| Compound | Symmetry | System | Theory | Atomic volume [Å³ per atom] | experiment |
|---|---|---|---|---|---|
| CdHgPBr | Pmm2 | - | vdW-DF-cx | 29.3 | - |
| rhombohedral PbMg4SeTe4 | R3m | - | DFT-PBEsol | 33.9 | - |
| rhombohedral PbAl2HfO6 | R32 | - | DFT-r2SCAN | 10.4 | - |
| rhombohedral NaTiNBr | R3m | ε_biax = +3% in the (0001) plane | MACE-MPA-0 (machine-learned potential) | 17.4 | - |
| 2H-WSSe | - | - | optB88-vdW | 19.7 | - |
| hexagonal NbAl5 | P6322 | - | DFT-r2SCAN | 16.0 | - |
| hexagonal HfCo6Ge4Si2 | P-6m2 | ε_biax = -1% in the (11-20) plane | MACE-MPA-0 (machine-learned potential) | 12.7 | - |
| ZnHgTe2 | R3m | -2% biaxial strain in the (0001) plane | Stillinger-Weber (force field) | 30.2 | - |
| InGaAl4N6 | Cm | - | DFT-PBE | 11.6 | - |
| tetragonal Th2BiN2 | I4/mmm | - | optB86b-vdW | 23.0 | volume = 22.62 Å³/atom (diffraction) |
| tetragonal CrMoO6 | P4/mmm | - | SevenNet-0 (machine-learned potential) | 13.4 | - |
| orthorhombic InGaP2 | Pmn21 | ε_biax = -0.75% in the (001) plane | GFN1-xTB (tight binding) | 23.9 | - |